Calculated properties

Compound  Symmetry  Case  observed  Theory  Remark  Result
WO3  P63/mcm  P substituting for O (next to 1 W), 1 in 18  undoped WO3 (P21/c): band gap = 2.75 eV  r2SCAN meta-GGA  -  calculated widest gap near the Fermi level 0.513 eV; calculated gap between filled and empty levels 0.411 eV
Mg7PdC4  Immm, no. 71  short dopant–dopant distance  -  HSE06 hybrid DFT  -  calculated widest gap near the Fermi level 0.339 eV; calculated gap between filled and empty levels 0.000 eV
K2NaInP2  C2/c, no. 15  -  -  HSE06 hybrid DFT  -  calculated widest gap near the Fermi level 1.926 eV; calculated gap between filled and empty levels 1.926 eV
ScAuSnS2Se  Cmcm, no. 63  -  -  revM06  -  calculated widest gap near the Fermi level 2.681 eV; calculated gap between filled and empty levels 2.681 eV
CaMgS2O8  P-3m1, no. 164  Au_Mg defect, 1 out of 6  -  DFT (PBEsol)  -  calculated widest gap near the Fermi level 3.534 eV; calculated gap between filled and empty levels 0.000 eV
Mg4Sc4Sn4PN11  P1  middle pair  -  HSE06 hybrid DFT  doubtful: the cells may differ in a second way, such as a distortion that only some of them made, so their differences needn't come from the stated change  calculated widest gap near the Fermi level 2.867 eV; calculated gap between filled and empty levels 2.867 eV
ordered Mg0.2Hg0.8Se  F222, no. 22  P_Se defect (site 1 of 3), 1 out of 15  -  HSE06 hybrid DFT  -  calculated widest gap near the Fermi level 0.341 eV; calculated gap between filled and empty levels 0.000 eV
Cu6TaVTe8  P-4m2  -  -  r2SCAN meta-GGA  -  calculated widest gap near the Fermi level 0.821 eV; calculated gap between filled and empty levels 0.821 eV
GeSiN2O  Pc, no. 7  Cl_O defect (next to 1 Ge and 1 Si), 1 out of 8  -  r2SCAN meta-GGA  -  calculated widest gap near the Fermi level 1.791 eV; calculated gap between filled and empty levels 1.040 eV
ZnFePO5  P-1, no. 2  Fe_i^{0} defect, 32-atom simulation cell  -  HSE06 hybrid DFT  -  calculated widest gap near the Fermi level 0.717 eV; calculated gap between filled and empty levels 0.277 eV; net spin moment of the cell 4 μB; largest spin moment on one atom 4.083 μB
ScIn2AlN4  Amm2  -  -  optB86b-vdW  -  calculated widest gap near the Fermi level 1.291 eV; calculated gap between filled and empty levels 1.291 eV
HfTeHI  R3m, no. 160  -  -  DD-r2SCANH  -  calculated widest gap near the Fermi level 2.197 eV; calculated gap between filled and empty levels 2.197 eV
GeS2  Fdd2, no. 43  Ir_Ge defect (site 1 of 2), x_Ir = 16.7%  undoped GeS2 (amorphous): optical gap = 3.07 eV (298 K, Tauc gap)  HSE06 hybrid DFT  -  calculated widest gap near the Fermi level 1.267 eV; calculated gap between filled and empty levels 1.267 eV; net spin moment of the cell 1 μB; largest spin moment on one atom 0.417 μB
Mg7ZnO8  P4/mmm  neutral O vacancy (site 1 of 4), 32-atom cell  -  OFR2  -  calculated widest gap near the Fermi level 2.216 eV; calculated gap between filled and empty levels 2.216 eV
CdHg4Te5  I-4  neutral Cd-on-Te antisite (next to 4 Hg), 30-atom cell  undoped CdHg4Te5 (alloy, F-43m): band gap = 0.15 eV (295 K, standard empirical value)  HSE06 hybrid DFT  -  calculated widest gap near the Fermi level 0.797 eV; calculated gap between filled and empty levels 0.015 eV
Ba2ScBiO6  Fm-3m  Hf substituting for Bi, 1 in 4  -  HSE06 hybrid DFT  -  calculated widest gap near the Fermi level 2.936 eV; calculated gap between filled and empty levels 0.000 eV; largest spin moment on one atom 0.115 μB